First-principles data

1. Sn2Ge3 (space group C2/m), (100) surface, 6.2 Å film, hydrogen-capped: vdW-DF-C09 calculated band gap 1.15 eV
2. YScInN3 (space group Imm2): optB88-vdW calculated band gap 1.24 eV
3. chalcopyrite CuGaS2 (space group I-42d): PBE calculated band gap 0.68 eV; vs measured: band gap 2.43 eV
4. vacancy-ordered double perovskite Rb2PdCl6 (space group Fm-3m): GW (G0W0 from PBE) calculated band gap 3.42 eV
5. K2S3 (space group Cmc21): PBE0@PBE calculated band gap 3.02 eV
6. KRb3Na4Te4 (space group P-43m): PBEsol calculated band gap 1.93 eV
7. Sn2GeN4 (space group P21/m): HSE06@PBE calculated band gap 1.82 eV
8. Ge5Si (space group Imm2), (010) slab, H-terminated 12.1 Å slab: LDA calculated band gap 0.73 eV
9. hawleyite (CdS), (110) slab, 6.2 Å slab: PW91 calculated band gap 1.85 eV; vs measured: bulk CdS (sphalerite, F-43m): band gap 2.4 eV
10. Pb2SeTe (space group R-3m), (11-20) surface, 9.0 Å film: HSE06@PBE calculated band gap 1.50 eV; vs measured: bulk PbSe0.5Te0.5 (alloy, Fm-3m): band gap 0.3 eV (300 K, optical gap)
11. Mg2CdCl6 (space group P-31m): r2SCAN+rVV10 calculated band gap 4.91 eV
12. ordered Ge0.75Si0.25 (space group P3m1), (11-20) slab, H-terminated 11.8 Å slab: HSE06 calculated band gap 1.55 eV
13. Y2LaScSi4O14 (space group C2): PBE0 calculated band gap 7.40 eV
14. Co2Si (space group Pnma), (001) slab, 13.9 Å slab: PBEsol calculated band gap 0.00 eV; vs measured: bulk Co2Si (Pnma): band gap 0 eV (metallic, no gap)
15. 2H-WSSe (space group P63mc): rev-vdW-DF2 calculated band gap 0.78 eV; vs measured: WSSe (P3m1): optical gap 1.84 eV (film, 1 layer, photoluminescence band centre)
16. ordered Cd0.5Zn0.5S (space group P3m1), (11-20) slab, 5.9 Å slab: HSE06+D3(BJ) calculated band gap 3.42 eV
17. GeBi2Te4 (space group R-3m), sheet, 2-layer-thick film: HSE06 calculated band gap 0.98 eV; vs measured: bulk GeBi2Te4 (R-3m): band gap 0.18 eV
18. SrGa4 (space group I4/mmm), (100) surface, 4.4 Å film: PBE calculated band gap 0.00 eV
19. Ru2Cu3Al5 (space group C2/m), (100) slab, 12.1 Å slab: PBEsol calculated band gap 0.00 eV
20. InAlZnO4 (space group R3m): PBE calculated band gap 1.74 eV
21. B1 ZnO: HSEsol calculated band gap 2.58 eV; vs measured: ZnO (wurtzite, P63mc): band gap 3.37 eV
22. diamond-cubic Ge (space group Fd-3m), (001) slab, H-terminated 8.5 Å slab: r2SCAN+rVV10 calculated band gap 1.56 eV
23. 3C-SiC (space group F-43m), (110) surface, 9.3 Å film, hydrogen-capped: HSE06@PBE calculated band gap 2.97 eV; vs measured: bulk SiC (cubic, F-43m): band gap 2.39 eV (300 K)
24. ordered Sn0.5Si0.5O2 (space group P-421m), (100) slab, 8.9 Å slab: HSE06@PBE calculated band gap 3.67 eV
25. ZnI2 (space group P42/nmc), sheet, 3 layers: HSE06@PBE calculated band gap 3.50 eV; vs measured: bulk ZnI2 (I41/acd): band gap 4.75 eV
26. hexagonal WO3 (space group P6/mmm): HSE06 calculated band gap 1.72 eV; vs measured: WO3 (hexagonal, P6/mmm): band gap 2.74 eV (nanostructure, UV-vis diffuse reflectance)
27. CdZn5Te3Se3 (space group Cm): PBE calculated band gap 0.85 eV
28. wurtzite MgTe (space group P63mc), (11-20) slab, 20.5 Å slab: HSE06 calculated band gap 3.38 eV; vs measured: bulk MgTe (β, wurtzite, P63mc): band gap 3.49 eV (direct)
29. Pb3Cd2Se5 (space group C2/m), (010) slab, 9.0 Å slab: HSEsol calculated band gap 1.64 eV
30. SiSn (space group Cm): PW91 calculated band gap 0.00 eV
31. Zr3Cu2Au2Pb2 (space group Amm2): SCAN calculated band gap 0.00 eV
32. NbWS4 (space group Pm), sheet, 4-layer-thick film: PBE+D3(BJ) calculated band gap 0.00 eV